crystal	space group	system	functional	remark	result	experimental value
CoGe	No. 221	-	AM05	-	density of states within about 0.2 eV of the Fermi level 0.883 states/eV per atom; mean Fermi velocity 2.927 10⁵ m/s; spin polarisation near the Fermi level -48.55 %; largest spin moment on one atom 0.616 μB; Drude plasma energy (mean over directions) 5.953 eV; resistivity times mean free path, ρλ (mean over directions) 7.945 10⁻¹⁶ Ω m²	-
PdS	No. 194	on the lattice of NiS	DFT (r2SCAN)	-	resistivity times mean free path, ρλ (in the basal plane) 19.34 10⁻¹⁶ Ω m²; resistivity times mean free path, ρλ (along c) 7.702 10⁻¹⁶ Ω m²	-
In2AlSb3	No. 44	-	PET-OMAD-S (machine-learned potential)	-	elastic Debye temperature 215.0 K	-
Cd2HgS3	No. 119	-	PBEsol+D3	-	formation energy -0.7 eV per atom	-
rock-salt YS	Fm-3m	-	DFT (r2SCAN)	-	volume 21 Å³ per atom	volume = 20.65 Å³/atom (diffraction)
antifluorite Li2Se	Fm-3m	-	PET-MAD-S 1.6 (machine-learned potential)	-	mean lattice thermal conductivity at 300 K 11.35 W/(m K); mean lattice thermal conductivity at 300 K with a single isotope of each element 12.38 W/(m K)	-
SrCa3Zn2N4	No. 38	-	optB88-vdW	-	hole mass (harmonic mean over directions) 0.787 m_e	-
D022 NbAl3	-	-	DFT-PBEsol	-	density of states within about 0.2 eV of the Fermi level 0.133 states/eV per atom; shear modulus (Hill average) 110.8 GPa; Young's modulus (Hill average) 260.5 GPa; elastic constant C11 258.4 GPa; elastic constant C12 101.2 GPa; elastic constant C13 50.43 GPa	-
B2 CoAl	-	-	DFT-PBE	-	resistivity times mean free path, ρλ (in the basal plane) 17.22 10⁻¹⁶ Ω m²; resistivity times mean free path, ρλ (along c) 17.05 10⁻¹⁶ Ω m²	-
Cu2ZnGeTe4	No. 121	-	PET-OMAD-S (machine-learned potential)	-	bulk modulus 54 GPa	-
L12 TiZn3	Pm-3m	-	DFT (r2SCAN)	-	lowest optical phonon at the zone centre (negative if imaginary) 146.8 cm⁻¹	-
SrAs2O6	No. 162	-	DFT-PBEsol	-	density 4.894 g/cm³; mean distance to the nearest neighbour 1.927 Å; lattice constant a 4.902 Å; lattice constant c 5.436 Å; mean distance from the As site to its 6 nearest neighbours 1.854 Å	a = 4.85, c = 5.41 Å (PbSb2O6 type)
Ru3Pd	No. 221	-	rSCAN	-	computed band gap 0.0 eV	-
beta-Li3N	P63/mmc	-3% uniaxial strain along [1-100]	DFT-PBEsol	-	lattice constant a 3.454 Å; lattice constant c 6.283 Å; density 1.747 g/cm³; mean distance to the nearest neighbour 2.021 Å; shortest distance from N to its first shell of neighbours 1.983 Å; longest distance from N to its first shell of neighbours 2.328 Å	unstrained Li3N (P6/mmm): density = 1.3 g/cm³; unstrained Li3N (β, P63/mmc): a = 3.552, c = 6.311 Å
ScCo2Si2	No. 139	-	DFT-PBEsol	-	elastic constant C33 300.0 GPa; elastic constant C44 101.0 GPa; Poisson's ratio (Hill average) 0.263; longitudinal speed of sound in a polycrystal 7.394 km/s; transverse speed of sound in a polycrystal 4.195 km/s; elastic Debye temperature 586.6 K	-
CaZn2P2	No. 164	-1% uniaxial strain along [0001]	BLYP	-	electron effective mass 0.21 electron masses	-
pyrite-type RuS2	No. 205	-	DFT-PBEsol	without LO-TO splitting	highest zone-center phonon 438 cm⁻¹	-
rock-salt RbH	-	-	DFT (LDA)	-	bulk modulus 15 GPa	bulk modulus = 10 GPa (powder, high-pressure X-ray diffraction)
K4SeS	No. 123	-	DFT-PBEsol	-	density 2.151 g/cm³; mean distance to the nearest neighbour 3.205 Å; mean distance from S to its 8 nearest neighbours 3.195 Å; mean distance from Se to its 8 nearest neighbours 3.255 Å	-
rutile SnO2	No. 136	-0.75% biaxial strain in the (001) plane	DFT-PBEsol	-	hole mass (harmonic mean over directions) 1.403 m_e; energy relative to the unstrained cell 1.375 meV/atom; mean in-plane stress, positive in tension -2.218 GPa	-
Ti3HfCN3	No. 99	-	SevenNet-l3i5 (machine-learned potential)	-	shear modulus (Hill average) 149.4 GPa; Young's modulus (Hill average) 379.7 GPa; elastic constant C11 479.8 GPa; elastic constant C12 200.9 GPa; elastic constant C13 163.2 GPa; elastic constant C33 470.5 GPa	-
CsCl-type CsBr	Pm-3m	-	PET-OMAD-S (machine-learned potential)	-	Poisson's ratio (Hill average) 0.254; longitudinal speed of sound in a polycrystal 2.434 km/s; transverse speed of sound in a polycrystal 1.398 km/s; elastic Debye temperature 137.4 K	Poisson's ratio = 0.266 (polycrystal, 293 K, Hill average computed from single-crystal elastic constants), longitudinal speed of sound = 2.491 km/s (CsCl type, single crystal, 286 K, Hill average of single-crystal constants, ultrasonic pulse), transverse speed of sound = 1.408 km/s (CsCl type, single crystal, 298 K, Hill average of single-crystal constants, ultrasonic pulse), Debye temperature = 125 K (from measurements near half the Debye temperature)
BN	F-43m	+1% biaxial strain in the (110) plane	DFT-PBEsol	without LO-TO splitting	highest zone-center phonon 1042 cm⁻¹	unstrained BN (zinc blende (cubic), F-43m): highest zone-centre phonon = 1056 cm⁻¹ (Raman scattering)
cubic perovskite YRh3B	-	-	DFT-PBEsol	-	formation energy -0.8 eV per atom	-
B4PN3	No. 215	-	PET-OMat-S (machine-learned potential)	-	mean lattice thermal conductivity at 300 K 125.8 W/(m K); mean lattice thermal conductivity at 300 K with a single isotope of each element 139.6 W/(m K)	-
CsCl-type CaPd	Pm-3m	-	DFT (r2SCAN)	doubtful: the k-mesh, or the interpolation on it, may be too coarse	density of states within about 0.2 eV of the Fermi level 0.347 states/eV per atom; mean Fermi velocity 7.082 10⁵ m/s	-
AlB2-type TaB2	No. 191	+1.8% shear strain between [1-100] and [0001]	PBEsol+SOC	-	computed band gap 0.0 eV	unstrained TaB2 (P6/mmm): band gap = 0 eV (metallic, no gap)
TaNbC	No. 164	2 + 2 superlattice	DFT-PBE	-	density of states within about 0.4 eV of the Fermi level 0.394 states/eV per atom	-
Cs2HF	No. 123	-	DFT-PBEsol	-	density 4.259 g/cm³; mean distance to the nearest neighbour 3.031 Å; mean distance from F to its 6 nearest neighbours 3.031 Å; mean distance from H to its 6 nearest neighbours 3.031 Å	-
marcasite FeS2	Pnnm	at 10 GPa	DFT (LDA)	-	computed band gap 1.0 eV	-
NaCl-type SrS	-	+0.5% uniaxial strain along [001]	HSE06@PBE	-	computed band gap 3.5 eV	unstrained SrS (Fm-3m): band gap = 4.1 eV (298 K)
In2GaAs3	No. 119	-	DFT-PBEsol	-	computed band gap 0.0 eV	-